- monoclinic InN7Sc6 (#12): MACE-MPA-0 (machine-learned potential) bulk modulus 186 GPa
- cubic BiLiPd2 (#221): SevenNet-0 (machine-learned potential) bulk modulus 87 GPa
- trigonal AlAs2Ga (#156): revPBE bulk modulus 62 GPa
- tetragonal O8SiTiZr2 (#119): GGA-PBE bulk modulus 195 GPa
- cubic O3PbRu (#221): r²SCAN bulk modulus 187 GPa; vs lab value: O3PbRu (orthorhombic perovskite Pbnm, Pnma): bulk modulus = 189.8 GPa (powder, 300 K, synchrotron XRD in diamond anvil cell)
- ScYTa2O8 (C2): SevenNet-l3i5+D3(BJ) (machine-learned potential) bulk modulus 159 GPa
- orthorhombic Al4As4InSb (#44): MACE-MPA-0 (machine-learned potential) bulk modulus 66 GPa
- rhombohedral ClNNaTi (#160): PET-OMat-S (machine-learned potential) bulk modulus 68 GPa